Calculated properties

[revPBE] ScCo3B2 [P6/mmm]: density of states within about 0.2 eV of the Fermi level = 0.561 states/eV per atom
[DFT-r2SCAN] Ag2Cu3NiSn2 [R3m], at p = 3 GPa: density of states within about 0.2 eV of the Fermi level = 0.304 states/eV per atom
[DFT-PBE] Ti4InAlO2 [P-6m2], (10-10)-plane biaxial strain: -1.6%: density of states within about 0.2 eV of the Fermi level = 0.620 states/eV per atom, energy relative to the unstrained cell = 6.008 meV/atom, mean in-plane stress, positive in tension = -4.302 GPa
[DFT-r2SCAN] IrPtCoAl3 [P4mm], +1.6% uniaxial strain along [100]: density of states within about 0.2 eV of the Fermi level = 0.386 states/eV per atom
[DFT-r2SCAN] Ba2HfRuO6 [P4/mmm] (remark: not the ground state): density of states within about 0.2 eV of the Fermi level = 0.202 states/eV per atom, spin polarisation near the Fermi level = -85.22 %, largest spin moment on one atom = 1.544 μB
[DFT-PBE] TiTaVSi6 [P2], under biaxial strain of -3% in the (001) plane, other dimensions fixed: density of states within about 0.2 eV of the Fermi level = 0.271 states/eV per atom, energy relative to the unstrained cell = 38.10 meV/atom, mean in-plane stress, positive in tension = -15.82 GPa
[DFT-PBE] L12 Fe3Ga, under biaxial strain of +1.5% in the (001) plane, other dimensions fixed: density of states within about 0.2 eV of the Fermi level = 0.463 states/eV per atom, mean Fermi velocity = 2.746 10⁵ m/s, spin polarisation near the Fermi level = -33.53 %, largest spin moment on one atom = 2.406 μB [experimental value: unstrained Fe3Ga (Fm-3m): ordered moment 1.5 μB (for Fe, 298 K, site A)]
[DFT-PBE] CdCoC2S6 [R-3]: density of states within about 0.2 eV of the Fermi level = 0.405 states/eV per atom, spin polarisation near the Fermi level = 92.62 %, largest spin moment on one atom = 0.743 μB
[PBE+D3(BJ)] 1T-PtSe2 [P-3m1]: density of states within about 0.2 eV of the Fermi level = 0.246 states/eV per atom, shear modulus (Hill average) = 44.38 GPa, Young's modulus (Hill average) = 110.5 GPa, elastic constant C11 = 192.5 GPa, elastic constant C12 = 62.18 GPa, elastic constant C13 = 44.26 GPa
[DFT-PBEsol] AlCu [R-3m]: density of states within about 0.2 eV of the Fermi level = 0.325 states/eV per atom, mean Fermi velocity = 9.607 10⁵ m/s, Drude plasma energy (mean over directions) = 8.339 eV, Drude plasma energy (in the basal plane) = 8.771 eV, Drude plasma energy (along c) = 7.400 eV, resistivity times mean free path, ρλ (mean over directions) = 7.548 10⁻¹⁶ Ω m²
[DFT (LDA)] TcO2 [P42/mnm]: density of states within about 0.2 eV of the Fermi level = 0.607 states/eV per atom
[RPBE] La2ScTiO6 [P4/mmm] (remark: doubtful): density of states within about 0.2 eV of the Fermi level = 0.391 states/eV per atom, spin polarisation near the Fermi level = 41.74 %, largest spin moment on one atom = 0.330 μB
[DFT-PBE] ScBiO3 [I4/mcm]: density of states within about 0.2 eV of the Fermi level = 0.583 states/eV per atom
[DFT-PBE] TaS2, sheet: density of states within about 0.2 eV of the Fermi level = 0.762 states/eV per atom, mean in-plane Young's modulus of the sheet = 103.0 N/m
[DFT-PBEsol] LaGa2 [P6/mmm]: density of states within about 0.2 eV of the Fermi level = 0.560 states/eV per atom, mean Fermi velocity = 4.643 10⁵ m/s
[PBE+D3(BJ)] HSbTe3 [R-3]: density of states within about 0.2 eV of the Fermi level = 0.479 states/eV per atom
[DFT (LDA)] TaMoS2Se2 [P-6m2]: density of states within about 0.2 eV of the Fermi level = 0.457 states/eV per atom
[DFT-PBE] InAl [Cmmm]: density of states within about 0.2 eV of the Fermi level = 0.407 states/eV per atom, mean Fermi velocity = 14.55 10⁵ m/s
[DFT (LDA)] MoO2 [I41/amd] (remark: doubtful: the run may have ended in a false, metastable or unconverged electronic or spin state): density of states within about 0.2 eV of the Fermi level = 1.195 states/eV per atom, spin polarisation near the Fermi level = 5.42 %, largest spin moment on one atom = 0.172 μB
[DFT-PBE] rhombohedral BiFeO3, uniaxial strain ∥ [0001]: -0.8% (remark: not the ground state): density of states within about 0.2 eV of the Fermi level = 0.605 states/eV per atom, spin polarisation near the Fermi level = -56.26 %, largest spin moment on one atom = 3.019 μB [experimental value: unstrained BiFeO3 (rhombohedrally distorted perovskite, R3c): ordered moment 4.11 μB (single crystal, for Fe)]
[vdW-DF-cx] RuCoSi2 [P21], (001)-plane biaxial strain: -4.5%: density of states within about 0.2 eV of the Fermi level = 0.678 states/eV per atom
[r2SCAN+rVV10] hexagonal BaVS3 [P63/mmc]: density of states within about 0.2 eV of the Fermi level = 0.469 states/eV per atom, spin polarisation near the Fermi level = 91.02 %, largest spin moment on one atom = 1.123 μB
[DFT-PBE] VTa2NbN4 [P3m1], at p = 4.5 GPa: density of states within about 0.2 eV of the Fermi level = 0.348 states/eV per atom
[DFT-PBEsol] FePdNi6 [P4/mmm], (001)-plane biaxial strain: +3%: density of states within about 0.2 eV of the Fermi level = 1.186 states/eV per atom, spin polarisation near the Fermi level = -68.13 %, largest spin moment on one atom = 2.797 μB, energy relative to the unstrained cell = 13.79 meV/atom, mean in-plane stress, positive in tension = 6.396 GPa